Calculated properties

NbSiC2 in P-4m2, tetragonal / DFT (LDA) / volume 12.0 Å³/atom
RhAuPb4 in I422, tetragonal, +1.6% uniaxial strain along [110] / PET-OMAD-S (machine-learned potential) / volume 23.5 Å³/atom
Sn3Ge5 in Pm, at 1 GPa / DFT-r2SCAN / volume 26.8 Å³/atom
InGaS3 in R3c, rhombohedral, +1.6% biaxial strain in the (0001) plane / DFT-PBE / volume 21.2 Å³/atom
Sr2ZrTiO6 in I4/m, tetragonal, +3% biaxial strain in the (110) plane / DFT-PBEsol / volume 13.3 Å³/atom
B2NP in P-6m2, hexagonal / rVV10 / volume 12.8 Å³/atom
CoCuSi2 in Pmc21, orthorhombic, +2.25% biaxial strain in the (001) plane / PET-OMAD-S (machine-learned potential) / volume 12.5 Å³/atom
In3Al3N4P2 in P3m1, trigonal, at 9 GPa / DFT-PBE / volume 15.2 Å³/atom
ordered Sn0.75Si0.25O2 in R-3, rhombohedral / DFT (LDA) / volume 9.8 Å³/atom
Mo in Im-3m / DFT-PBE / volume 15.8 Å³/atom; vs lab value: volume = 15.59 Å³/atom (diffraction)
Na2Be3S4 in P-6m2, hexagonal / DFT-PBEsol / volume 19.9 Å³/atom
Sr2TiSnO6 in P4/mmm, tetragonal / DFT-PBEsol / volume 12.6 Å³/atom
Y2GeSiO7 in Cm, monoclinic, +1.5% uniaxial strain along [001] / DFT-PBE / volume 14.0 Å³/atom
InCuGa2O4 in P-6m2, hexagonal / PBE+U / volume 12.3 Å³/atom
CsCrP2Se7 in C2, monoclinic / PET-OMat-S (machine-learned potential) / volume 32.0 Å³/atom
MnFe3 in Pm-3m, cubic / r2SCAN+rVV10 / volume 12.7 Å³/atom